Simulation summary

Crystal	Symmetry	Case	experiment	Theory	Remark	Result
monoclinic LaLu3N2Se2F2	Cm	+0.5% isotropic strain within the (010) plane	-	DD-r2SCANH+SOC	-	calculated direct band gap 3.214 eV
chalcopyrite CuBSe2	-	-4.5% biaxial strain parallel to (100), zero out-of-plane strain	-	r2SCAN	without LO-TO splitting	ω_max(Γ) 649 cm-1
L12 Pt3Ag	Pm-3m	[001] axis strained uniaxially by -1.6%	-	HSE06	-	average Fermi velocity 5.507 10⁵ m/s; ΔE vs. the undeformed cell 1.108 meV atom⁻¹; applied uniaxial stress (σ > 0 for tension) -1.473 GPa
tetragonal NaKSe	P4/nmm	-	NaKSe (Pnma): volume 28.00 Å³/atom (diffraction)	r2SCAN	-	volume per atom 30 Å^3/atom